Simulation summary

Crystal, Space group, System, Method, Remark, Result, measured
stepped Pt(100) surface with a single Co adatom at a close-packed step, -, -, r2SCAN+rVV10, -, distance to the nearest Pt atom at the step's foot 2.47 Å; Bader charge at the step's foot 0.69 e; size of the Hirshfeld local spin moment at the step foot 2.45 μ_B, -
AlCl3 adsorbed on Al/Ni-terminated NiAl(110) precovered with 2.4 acac per nm², -, "1.64 nm² cell, acac: acetylacetonate", r2SCAN+rVV10//rev-vdW-DF2, the same calculation in rev-vdW-DF2 missed its lab check on clean surfaces, adsorption energy (negative values indicate binding) -1.92 eV, -
H interstitial in amorphous In-Ga-Zn-O (In:Ga:Zn = 10:1:1), -, mean over sites, HSE06 (relaxed in HSE06) + transition-state theory with r2SCAN prefactors, a learned potential made the glass; not checked against measurements; in r2SCAN it would probably ionise first at some sites, "base-10 logarithm of the transition-state-theory rate (per second) of the lowest-barrier H hop between metal neighbors, q = -1, 100 °C 1.4", -
α-cristobalite SiO2(101) with 4.9 single silanols per nm², -, "etch step (*NH)SiF3 + HCl(g) → *NH2 + SiClF3(g) (HCl breaking the last Si-N back bond), 1.63 nm² cell", HSE06-D3(BJ)//r2SCAN+rVV10, r2SCAN+rVV10 missed its lab check on barriers; a higher saddle may lie on the way; the reference surface relaxed to a lower form; the saddle covers only a later part of the step; the saddle covers only part of the step, activation energy of the reverse reaction starting from the adsorbed products 0.12 eV, -
beta-Ga2O3, No. 12, "Hf-Zn pair (Hf_Ga–Zn_Ga), charge +1, spin 1/2, on the Ga site with 4 O at a mean 1.84 Å and the Ga site with 6 O at a mean 2.00 Å, about C1 symmetry, nucleus: Ga with 4 O at 1.83 to 1.88 Å, 3.26 Å from the atom with the most spin", HSE, -, C_Q(⁶⁹Ga) 20.6 MHz; EFG asymmetry parameter η 0.78; net unpaired spin inside the atomic Voronoi polyhedron -0.003 electrons; s-orbital spin population in the atom's PAW sphere -0.002 electrons; local p-channel spin population (PAW-sphere projection) -0.003 electrons; d-projected spin magnetization within the atom's PAW sphere 0.001 electrons, -
a shorted capacitor of tetragonal (P4mm) BaTiO3 (001) between Ru(0001) electrodes, -, "11 cation planes thick, ending in TiO2, hcp Ru strained to fit the film, abrupt single-domain model", PBEsol on r2SCAN+rVV10 geometries, "the same calculation in r2SCAN+rVV10 missed its lab check; carriers spilled into the film in r2SCAN+rVV10, so barriers and fields reflect a pinned band edge, not the interface; includes any change in the interface's bonding", ferroelectric modulation of the electron barrier height (polarisation away from minus towards the electrode) 0.26 eV, -
"heavily carbon-doped BP (F-43m, 2.7×10²¹ dopant atoms/cm³ on 6.25% of the phosphorus sites)", -, "periodic array of neutral dopants, at the undoped r2SCAN lattice, no spin-orbit coupling", LAK on r2SCAN geometries, not checked against measurements, theoretical host E_g without dopants 1.768 eV, -
cubic BAs, -, Ca incorporated on the B sublattice, DD-RSH-CAM, this method missed its lab check, q_max (stable charge states) 1 e; minimum stable charge q_min -1 e, -
an extra Ir atom in amorphous GeS2, -, mean over cells' lowest sites, PBEsol on r2SCAN geometries, "not checked against measurements; a learned potential made the glass; the guest binds to a flaw of the glass in some cells; charge or spin leaves the guest in some cells; a charge between them is left out, as it didn't stay on the guest; inside a band", (3+/+) CTL above the VBM -0.40 eV, -
Al3Sc, Pm-3m, "L12 structure, under a constant hydrostatic tension of 2 GPa", r²SCAN, -, unit-cell edge length a 4.113 Å, "Al3Sc (L12 ordered cubic, Pm-3m) at ambient pressure: a = 4.103 Å (300 K)"
gaseous Si(GeH3)Cl3, -, name: trichloro(germyl)silane, G0W0@ωB97X-D3(BJ)//ωB97X-D3(BJ), -, "binding energy of the occupied level numbered 7 from the HOMO, degenerate sets counted once 14.8 eV; binding energy of the occupied level numbered 8 from the HOMO, degenerate sets counted once 17.4 eV; binding energy of the occupied level numbered 9 from the HOMO, degenerate sets counted once 19.3 eV", -
product complex of the gas-phase ligand exchange Ti(N(CH3)2)4 + AlI3 → Ti(N(CH3)2)3I + Al(N(CH3)2)I2, -, singlet, PW6B95-D3(BJ)//ωB97X-D3(BJ), not checked against measurements, enthalpy change from the free reactants at 298 K -229.0 kJ mol⁻¹, -
an N vacancy with added Cl near the interface of SiO2 on Si3N4, -, 1.1 Å into the amorphous SiO2 from interface 1, r²SCAN, one site in one model; the defect moves or rebonds away from this site; its rebonding leaves an atom further out short of a bond; not checked against measurements, "energy required to remove the Cl atom to a free neutral atom at fixed defect charge 0 1.04 eV; dissociation energy for release of a free Cl atom, E_F = E_VBM of a-Si3N4 2.60 eV; detachment energy of chlorine as a free atom when the Fermi level lies at midgap of amorphous Si3N4 1.04 eV; chlorine binding energy (positive when bound, relative to the free atom) for E_F at the bottom of the conduction band of amorphous Si3N4 -0.12 eV", -
amorphous In-Ga-O with In:Ga = 1:2, -, "O atom (bonded to 1 In and 2 Ga at 1.86 to 2.25 Å), defect-free, quenched sample 6", LAK on r2SCAN geometries, such values missed their lab check; a learned potential made the glass, electric quadrupole coupling constant C_Q of the O-17 nucleus 5.72 MHz, -
"W/o-ZrO2/W stack in short circuit ((001)-oriented Pca2_1 film, (110)-oriented metal)", -, "8 cation planes thick, bcc W strained to fit the film, abrupt single-domain model, polarization counted from cubic fluorite, with 1/2 O added and 1/2 H added for each outermost cation at its top interface, polarized away from the top interface", r2SCAN+rVV10, not checked against measurements, change in the top electron barrier on going from the stoichiometric to the off-stoichiometric interface -0.15 eV, -
amorphous HfO2 capacitor with TaN(001) electrodes and 4.8 excess O atoms per nm², -, N atom (bonded to 5 Ta at 2.02 to 2.32 Å; 2.3 Å from the defect's centre; 1.4 Å into the electrode from the electrode's outer plane) at interstitial O (3.2 Å into the electrode from the electrode's outer plane) in a stack, PBEsol ΔSCF on r2SCAN geometries, "atoms' shifts narrowly missed their lab check; one small model of the interface; the stack has a lower, rebuilt form; includes a wider rearrangement of the stack", XPS binding-energy shift of N 1s from the same atom's defect-free value -1.05 eV; ΔE_B^initial(N 1s) vs. the same atom without the defect -1.11 eV; core-hole screening contribution to the N 1s shift with respect to the same atom in the absence of the defect 0.06 eV, -
Ir(111)-(2×2) with 0.25 ML of O in fcc sites, -, "Cl atom (in Cl3MoO; bonded to Mo, and to Ir of the surface) of reacted MoOCl4 (split into Cl3MoO (on Ir and O) and Cl (on Ir)), coverage 0.98 per nm²", r2SCAN ΔSCF on r2SCAN+rVV10 geometries, not checked against measurements; other products may be lower, "Cl 2p3/2 binding energy shift relative to Cl bonded to Mo in gas-phase MoOCl4 (work function of the adsorbate-free surface added) -2.02 eV; Cl 2p3/2 BE shift, initial-state part (adsorbate-free surface WF added, reference: Cl bonded to Mo in gas-phase MoOCl4) 0.30 eV; Cl 2p3/2 BE shift due to final-state effects, referenced to Cl bound to Mo in MoOCl4 vapor (WF of the adsorbate-free surface added to the BE) -2.32 eV", -
Co substituting for Cu at the Σ5 (310)[001] symmetric tilt grain boundary in θ-CuAl2, -, 2.2 solute atoms per nm², r2SCAN + Landauer transport, this method missed its lab check on pure metals' clean boundaries; may include another fault beside the boundary; may not be converged, excess specific resistance relative to the clean boundary 0.118 fΩ m²; specific resistance (resistance × area) 0.621 fΩ m²; mean reflection coefficient for electrons 36.4 %; area-normalized Landauer conductance 0.5872 ×10¹⁵ S/m², -
C-type Dy2O3, -, "Pt incorporated on the Dy sublattice, on the 24d site with 6 O neighbours at a mean 2.28 Å", r²SCAN, the spin is unsure, unpaired electron count excluding 4f shells at charge +3 2; unpaired electron count excluding 4f shells at charge +2 1; unpaired electron count excluding 4f shells at charge +1 0.0; unpaired electron count excluding 4f shells at charge 0 1; unpaired electron count excluding 4f shells at charge -1 0.0; unpaired electron count excluding 4f shells at charge -3 0.0, -
ordered Hf0.5Zr0.5O2, No. 7, "N incorporated on the O sublattice, on the O site with 2 Hf + 2 Zr neighbours at a mean 2.19 Å, net spin 0 μB at charge +7 and 1 μB at charge +6, in a metastable form at charge +6", r²SCAN, it has rearranged away from the named sites; one charge is never the lowest (negative U); an unsure charge correction; a lower structure may be missing; such values missed their lab check, "lattice relaxation energy in charge state +7, starting from the relaxed structure of charge state +6 1.09 eV; Huang–Rhys factor S for relaxation in charge state +7 from the geometry of charge state +6 27; ħω_eff, charge state q = +7, along the +7/+6 configuration coordinate 34 meV; ħω_eff, charge state q = +6, along the +7/+6 configuration coordinate 32 meV", -
rhombohedral BaTiO3, -, Mn incorporated on the Ti sublattice, DD-RSH-CAM, less sure for a partly filled d or f shell; the carriers may be the host's own; a charge may not be stable; this method missed its lab check, (2−/3−) CTL above the VBM 3.72 eV; (2−/3−) CTL below the CBM 1.48 eV, -
C2H2 adsorbed on Al/Ir-terminated IrAl(110) precovered with 15.6 Al per nm², -, 1.02 nm² cell, rev-vdW-DF2, -, shortest C–Al bond length between adsorbate and surface 1.95 Å; intramolecular C–H bond length of the adsorbed species 1.10 Å; C–C bond distance in the adsorbate 1.51 Å, -
Si₂Ge-back-bonded Ge dangling bond near the interface of SiO2 with strain-free Si0.25Ge0.75(001), -, "1.4 Å into the Si0.25Ge0.75 from interface 1, total charge 0, reaction: Ge• + NH3 → Ge-NH2 + H", HISS, "one path at one site in one model; the bonds that change differ from those named; the released atom ends up bonded, not free; an end point may not be fully relaxed; not checked against measurements", apparent reaction barrier measured from the isolated neutral dangling bond and gaseous NH3 2.04 eV, -
bulk GaSb (F-43m) in which 1.56% of the antimony sites are occupied by carbon (impurity density 2.7×10²⁰ cm⁻³), -, "periodic array of neutral dopants, at the undoped r2SCAN+rVV10 lattice, no spin-orbit coupling", LAK on r2SCAN geometries, not checked against measurements, number of mobile holes per impurity atom 1, -
amorphous indium gallium zinc oxide with an atomic ratio of In:Ga:Zn = 1:1:4, -, "O atom (bonded to 1 In, 1 Ga and 2 Zn; 2.93 Å from the defect) at an O vacancy (charge +2; the missing O was bonded to 1 In, 1 Ga and 2 Zn; nearest metals Zn at 2.6 Å, In at 2.6 Å, Ga at 2.7 Å, Zn at 2.8 Å and Ga at 3.2 Å)", r²SCAN, "such values missed their lab check; a learned potential made the glass; the sign means little, as η is near 1", electric quadrupole coupling constant C_Q of the O-17 nucleus 4.08 MHz; EFG asymmetry parameter η 0.95, -
H solute at the Σ5(210)[001] STGB in fcc Al, -, one solute atom per 0.89 nm², RPBE, only its sign in r2SCAN was checked against measurements, "Rice-Wang embrittlement energy per solute atom, signed negative for embrittlers and positive for cohesion enhancers, solute at its lowest-energy site on either fracture surface -0.52 eV", -
"a 2-atom Rh cluster on hydroxylated monoclinic HfO2(-111), with 2.3 terminal OH and 2.3 bridging OH per nm²", -, -, r2SCAN+rVV10, "this method missed its lab check; reactions weren't searched for, so a lower one may exist", energy of a surface-bond-breaking form relative to the ground-state intact form -0.37 eV, -
a single Mn adatom at a B step (with a triangular microfacet) of Os(0001), -, -, transition-state theory on PBEsol with r2SCAN+rVV10's prefactor, the same calculation in r2SCAN+rVV10 missed its lab check on barriers, jump rate per path over the step edge to the lower terrace at 25 °C 780 s⁻¹; jump rate per path over the step edge to the lower terrace at 100 °C 64000 s⁻¹; jump rate per path over the step edge to the lower terrace at 250 °C 9.8e+06 s⁻¹; jump rate per path over the step edge to the lower terrace at 400 °C 1.6e+08 s⁻¹, -
AlI3* → AlI2* + I* on the Al-terminated Al3Ta(110) surface with 8.6 CH3O/nm² preadsorbed, -, 1.4 nm² cell, harmonic transition-state theory on RPBE//rev-vdW-DF2, "the layer has a lower arrangement that the search missed; the surface itself rearranges; only an estimate, as no saddle converged; may be too fast, as any rise to the separated fragments isn't counted", "log10 of the probability of reaction per impinging gas molecule at 300 °C, provided the layer does not block it -20.7", -
the gas-phase abstraction IrH(CO)4 + Cl → Ir(CO)4 + HCl, -, -, PW6B95-D3(BJ)//ωB97X-D3(BJ), the same calculation in ωB97M-V missed its lab check on activation energies; strong spin-orbit coupling is left out, doublet TS enthalpy relative to isolated reactants (T = 298 K) -55.4 kJ mol⁻¹, -
HfSiO4, No. 141, "N-P pair (N_O–P_Si), charge -1, spin 1/2, about C1 symmetry, nucleus: Hf with 8 O at 2.17 to 2.30 Å, with the most spin", HSE, this charge is never the stable one, net unpaired spin inside the atomic Voronoi polyhedron 0.660 electrons; s-orbital spin population in the atom's PAW sphere 0.002 electrons; local p-channel spin population (PAW-sphere projection) 0.004 electrons; d-projected spin magnetization within the atom's PAW sphere 0.643 electrons, -
bcc Mo(110) / 4 atomic planes of CsCl-type NiAl(110) / bcc Mo(110) junction, -, "listed from the bottom up, matched at 6:4:6 surface cells, strained by up to 3.1%, each crystal's close-packed rows turned from the last one's by 16° then 16°", r²SCAN, an idealized interface, "spacing between the last plane of the lower Mo and the terminal NiAl plane 2.30 Å; min. Mo-Al interatomic distance, Mo/NiAl (bottom interface) 2.69 Å; min. Mo-Ni interatomic distance, Mo/NiAl (bottom interface) 2.59 Å", -